CoZnSeS (I2₁2₁2₁) / r2SCAN meta-GGA / largest atomic moment 2.27 μB / magnetisation 0.00 T / lead of parallel spins over the best other order -114 meV per magnetic atom
VNiLa₂O₆ (P2₁/c) / r²SCAN+U / net moment 0.00 μB/atom
FeU₄Si₃ (I4/mcm), temperature: 1600 / PET-OMat, by classical dynamics / mean linear thermal expansion from 300 K to 1600 K in dynamics under a universal potential 11.0 10⁻⁶/K
KCo2F6 (Imma) / r²SCAN+U / volume 15.0 Å³/atom
FeTh₃Sb₅ (P6₃/mcm) / r2SCAN meta-GGA / density 9.36 g/cm³ / cohesive energy 4.65 eV/atom / states at Fermi level 0.46 per eV per atom
Zn₃Pd₂Ba (P6/mmm) / r2SCAN meta-GGA / energy of formation -0.48 eV/atom
Eu₂SiO₄ (Ama2) / r2SCAN meta-GGA / largest atomic moment 6.72 μB / magnetisation 1.61 T / lead of parallel spins over the best other order 13 meV per magnetic atom; vs experiment: Eu2SiO4 (P21/c): ordered moment = 6.45 μB (for Eu, saturation magnetization per Eu ion); Eu2SiO4 (orthorhombic, Pnma): saturation moment per atom = 1.71 μB (powder, 0 K)
LiBe₂BO₃Cl₂ (R3) / r²SCAN+rVV10 / density 1.88 g/cm³ / energy above competing phases 37 meV/atom / cohesive energy 5.47 eV/atom
Ni₃MgLi₄O₈ (R-3m) / r2SCAN meta-GGA / energy of formation -1.76 eV/atom
Cu₅KS₃ (P2/m) / r²SCAN+rVV10 / net moment 0.00 μB/atom
CoF₄ (P2₁/c) / r²SCAN+U (remark: the magnetic order is undecided) / net moment 0.60 μB/atom
SmTlTe₂ (R-3m) / r²SCAN+rVV10 / density 7.22 g/cm³ / energy above competing phases -41 meV/atom; vs experiment: density = 7.08 g/cm³ (α-NaFeO2 type, X-ray density)
γ-CaSO₄ (P6₂22) / r2SCAN meta-GGA / density 2.55 g/cm³ / energy above competing phases 13 meV/atom / cohesive energy 5.11 eV/atom; vs experiment: density = 2.5 g/cm³ (α-anhydrite III); CaSO4 (Cmcm): cohesive energy = 4.9883 eV per atom (298.15 K, enthalpy of atomisation at 298 K)
NiCuAl3 (P3m1) / r2SCAN meta-GGA / bulk modulus 132 GPa
Tb₈Ba₃C₄Cl₁₄ (P-3) / r²SCAN+rVV10 / bulk modulus 26 GPa
La₂NBr₃ (Ibam) / HSE06 hybrid DFT / computed least direct gap 4.16 eV